DFT results

Task: estimate the GGA-PBE result for O3 Pb1 Ti1 [Amm2, #38].
Answer: ρ_calc 7.719 g/cc, ⟨d_NN⟩ 1.986 Å, lattice parameter along the a axis 3.913 Å, length of lattice vector b 5.694 Å, lattice parameter c 5.852 Å and ⟨d_NN⟩ (Pb site, 12-fold coordination) 2.870 Å
When O3 Pb1 Ti1 (tetragonal, P4mm) is measured, the density is 7.94 g/cm³ (calculated from crystal structure).

Q: What does PET-OMat-S (machine-learned potential) give for F6 Mn1 Rb3 [I4/mmm, #139]?
A: The elastic tensor component C11 is 42.02 GPa, the elastic tensor component C12 is 12.39 GPa, the elastic tensor component C13 is 21.28 GPa, the elastic tensor component C33 is 76.42 GPa and the elastic tensor component C44 is 7.98 GPa.

Q: What does GGA-PBE give for rock-salt NaCl [Fm-3m, #225]?
A: The isotropic shear modulus μ (Hill approximation) is 14.28 GPa, the Young's modulus (Voigt–Reuss–Hill average) is 35.69 GPa, the elastic tensor component C11 is 47.90 GPa, the elastic tensor component C12 is 11.74 GPa and the elastic tensor component C44 is 12.18 GPa.
When it is measured, the shear modulus is 14.71 GPa (300 K), the Young's modulus is 42 GPa (single crystal, whisker, along its axis), the C11 is 48.7 GPa (single crystal, 300 K), the C12 is 12.4 GPa (single crystal, 298 K, adiabatic) and the C44 is 12.6 GPa (rocksalt, single crystal, adiabatic).

Task: estimate the GGA-PBEsol result for Al1 O8 Sc1 Ta2 [P2, #3] (+1% uniaxial strain parallel to [001]).
Answer: electron band mass 1.72 mₑ

Q: What does GGA-PBEsol give for Co2Ni3Si10 [R-3m] (-1.6% biaxial strain in the (0001) plane)?
A: The calculated band-gap energy is 0.00 eV.

Q: What does PBE+D3(BJ) give for Nb1 Pt1 Se4 [P2/m, #10] (P = 6 GPa)?
A: The mean atomic volume is 19.3 A^3/atom.

Q: What does SevenNet-l3i5 (machine-learned potential) give for AlGaSnO5 [P2/m]?
A: The isotropic shear modulus μ (Hill approximation) is 69.82 GPa, the Young's modulus (Voigt–Reuss–Hill average) is 181.3 GPa, the Hill-averaged Poisson ratio is 0.298, the isotropic aggregate V_P is 6.804 km s⁻¹, the aggregate shear-wave velocity V_S is 3.649 km s⁻¹ and the Θ_D (elastic) is 534.5 K.

Task: estimate the LDA result for As2 S2 Sc2 Zr1 [Pmmm, #47].
Answer: mean atomic volume 20.2 A^3/atom

Q: What does GGA-PBEsol give for NaLiNb2O6 [R3] (+1.2% biaxial strain in the (0001) plane) (remark: doubtful)?
A: The electron band mass is 1.37 mₑ.

Task: estimate the PET-OMat-S (machine-learned potential) result for Cu1 F12 Fe1 Pt2 [P-1, #2].
Answer: incompressibility 28 GPa

Q: What does GGA-PBE give for Bi2 Ca1 Mg2 [P-3m1, #164]?
A: The calculated min. direct gap is 0.432 eV.

Task: estimate the LAK result for O8 Ta1 V1 W2 [Cmm2, #35].
Answer: density of states N(E) averaged over approximately E_F ± 0.4 eV 0.359 states/eV per atom